Computed values

compound	symmetry	system	theory	remark	result	experiment
AlSiSb	#156	biaxially strained by +1.5% in the (11-20) plane	r²SCAN	-	cell parameter a 4.225 angstrom; lattice constant c 10.56 angstrom; volumetric mass density 3.640 g cm⁻³; ⟨dNN⟩ 2.564 angstrom; shortest Si nearest-neighbour distance 2.493 angstrom; maximum first-shell Si–neighbour separation r_max 2.632 angstrom	-
Ta₄Cr₃C₇	#146	120° spin configuration	GGA-PBEsol	-	cell parameter a 8.009 angstrom; lattice constant c 7.536 angstrom; volumetric mass density 11.47 g cm⁻³; ⟨dNN⟩ 2.045 angstrom	-
Pb3STe2	Immm	-	HSE	-	cell parameter a 4.455 angstrom; b-axis length 6.376 angstrom; lattice constant c 13.45 angstrom; volumetric mass density 7.899 g cm⁻³; ⟨dNN⟩ 3.100 angstrom; shortest Pb nearest-neighbour distance 3.003 angstrom	-
chalcopyrite ZnSnN₂	-	-	r²SCAN	-	cell parameter a 4.751 angstrom; lattice constant c 9.584 angstrom; volumetric mass density 6.513 g cm⁻³; ⟨dNN⟩ 2.059 angstrom	-
Sn6S5	C2/m	-1.6% uniaxial strain along [001]	r²SCAN	-	cell parameter a 7.130 angstrom; b-axis length 12.92 angstrom; lattice constant c 6.481 angstrom; volumetric mass density 5.255 g cm⁻³; ⟨dNN⟩ 2.657 angstrom; shortest S nearest-neighbour distance 2.627 angstrom	-
KAgF₂	#51	-	r²SCAN	-	cell parameter a 6.219 angstrom; b-axis length 3.405 angstrom; volumetric mass density 4.715 g cm⁻³; ⟨dNN⟩ 2.525 angstrom	-
Mg₂Mo₃O₈	#12	-	r²SCAN	doubtful: two programs disagree under PBEsol	cell parameter a 11.00 angstrom; lattice constant c 4.830 angstrom; conventional unit cell angle β 108.9 degrees	-
Sn₃Si₃C₈	#160	-	r²SCAN	-	cell parameter a 3.256 angstrom; lattice constant c 55.91 angstrom; volumetric mass density 5.207 g cm⁻³; ⟨dNN⟩ 1.897 angstrom; shortest C nearest-neighbour distance 1.585 angstrom; maximum first-shell C–neighbour separation r_max 2.206 angstrom	-
CdGeP₂ chalcopyrite	-	biaxially strained by +2.4% in the (110) plane	HSE	-	cell parameter a 5.791 angstrom; lattice constant c 11.10 angstrom; volumetric mass density 4.413 g cm⁻³; ⟨dNN⟩ 2.407 angstrom; shortest Ge nearest-neighbour distance 2.350 angstrom; maximum first-shell Ge–neighbour separation r_max 2.370 angstrom	unstrained CdGeP2 (chalcopyrite, I-42d): a = 5.738, c = 10.765 Å (single crystal, X-ray diffraction), density = 4.48 g/cm³
Ge₂TeS₃	#5	uniaxial [010] strain of +0.5%	HSE	-	cell parameter a 10.73 angstrom; b-axis length 5.817 angstrom; lattice constant c 6.173 angstrom; volumetric mass density 3.677 g cm⁻³; ⟨dNN⟩ 2.287 angstrom; shortest Ge nearest-neighbour distance 2.231 angstrom	-
Cd₂HfTiO₆	#146	uniaxial [0001] strain of +1.5%	HSE	-	cell parameter a 5.358 angstrom; lattice constant c 15.20 angstrom; volumetric mass density 7.214 g cm⁻³; ⟨dNN⟩ 2.016 angstrom; shortest Hf nearest-neighbour distance 2.018 angstrom; maximum first-shell Hf–neighbour separation r_max 2.139 angstrom	-
Ti₂Co	#139	uniaxial [110] strain of +1.2%	GGA-PBEsol	-	cell parameter a 2.965 angstrom; lattice constant c 9.416 angstrom; volumetric mass density 6.204 g cm⁻³; ⟨dNN⟩ 2.545 angstrom; shortest Ti nearest-neighbour distance 2.545 angstrom; maximum first-shell Ti–neighbour separation r_max 3.242 angstrom	-
Co₃Al₂	#123	biaxially strained by +0.5% in the (001) plane	GGA-PBEsol	-	cell parameter a 2.814 angstrom; lattice constant c 14.09 angstrom; volumetric mass density 6.870 g cm⁻³; ⟨dNN⟩ 2.433 angstrom; shortest Al nearest-neighbour distance 2.441 angstrom; maximum first-shell Al–neighbour separation r_max 2.449 angstrom	-
C₁₀H₅ClF₂N₂OS	#2	-	rVV10	-	cell parameter a 6.856 angstrom; b-axis length 7.033 angstrom; lattice constant c 12.02 angstrom; volumetric mass density 1.782 g cm⁻³; ⟨dNN⟩ 1.255 angstrom	a = 6.929, b = 7.33, c = 12.179 Å (single crystal, 296 K, single-crystal XRD, on the paper's own axes)
Ti₆Fe₂Co₃Ir	#107	-	GGA-PBEsol	-	cell parameter a 4.182 angstrom; lattice constant c 17.84 angstrom; volumetric mass density 8.174 g cm⁻³; ⟨dNN⟩ 2.549 angstrom; shortest Ir nearest-neighbour distance 2.598 angstrom; maximum first-shell Ir–neighbour separation r_max 2.614 angstrom	-
NbW₂AgAl₅	#5	biaxially strained by +1% in the (100) plane	r²SCAN	-	cell parameter a 4.452 angstrom; b-axis length 9.954 angstrom; lattice constant c 6.935 angstrom; volumetric mass density 8.071 g cm⁻³; ⟨dNN⟩ 2.633 angstrom; shortest Ag nearest-neighbour distance 2.471 angstrom	-
BClBrI	P21/m	+1% biaxial strain in the (010) plane	HSE06+D3	-	cell parameter a 6.782 angstrom; b-axis length 7.309 angstrom; lattice constant c 6.819 angstrom; volumetric mass density 2.827 g cm⁻³; ⟨dNN⟩ 1.867 angstrom; shortest Cl nearest-neighbour distance 1.728 angstrom	-
La₂Ir₃PdSi₄	#115	-	GGA-PBEsol	-	cell parameter a 4.206 angstrom; lattice constant c 9.876 angstrom; volumetric mass density 10.20 g cm⁻³; ⟨dNN⟩ 2.583 angstrom	-
C₆H₈N₈O₈	#12	6 GPa	HSE06+D3	-	cell parameter a 11.88 angstrom; b-axis length 9.572 angstrom; lattice constant c 4.801 angstrom; volumetric mass density 2.200 g cm⁻³; ⟨dNN⟩ 1.192 angstrom; shortest N nearest-neighbour distance 1.010 angstrom	C6H8N8O8 (C2/m): a = 12.194, b = 9.883, c = 5.213 Å (294 K, X-ray diffraction, on the paper's own axes)
VMnPt4Al2	P4mm	-	GGA-PBEsol	-	cell parameter a 3.946 angstrom; lattice constant c 7.310 angstrom; volumetric mass density 13.71 g cm⁻³; ⟨dNN⟩ 2.682 angstrom; shortest Mn nearest-neighbour distance 2.680 angstrom; maximum first-shell Mn–neighbour separation r_max 2.790 angstrom	-
FePt₂Zn	#123	biaxially strained by -1.2% in the (001) plane	GGA-PBEsol	-	cell parameter a 2.736 angstrom; lattice constant c 7.265 angstrom; volumetric mass density 15.62 g cm⁻³; ⟨dNN⟩ 2.643 angstrom; shortest Zn nearest-neighbour distance 2.674 angstrom; maximum first-shell Zn–neighbour separation r_max 2.736 angstrom	-
Sr2Sb2O2Se3	C2/m	-	HSE	-	cell parameter a 13.44 angstrom; b-axis length 4.022 angstrom; lattice constant c 9.611 angstrom; volumetric mass density 5.296 g cm⁻³; ⟨dNN⟩ 2.371 angstrom; conventional unit cell angle β 123.9 degrees	-
Ag3AlF8	C222	+1% uniaxial strain along [100]	r²SCAN	-	cell parameter a 5.620 angstrom; b-axis length 10.55 angstrom; lattice constant c 6.254 angstrom; volumetric mass density 4.502 g cm⁻³; ⟨dNN⟩ 1.948 angstrom; shortest F nearest-neighbour distance 1.790 angstrom	-
Sc3NiGa3Ge2	P-62m	-	r²SCAN	-	cell parameter a 6.649 angstrom; lattice constant c 3.940 angstrom; volumetric mass density 6.031 g cm⁻³; ⟨dNN⟩ 2.587 angstrom	-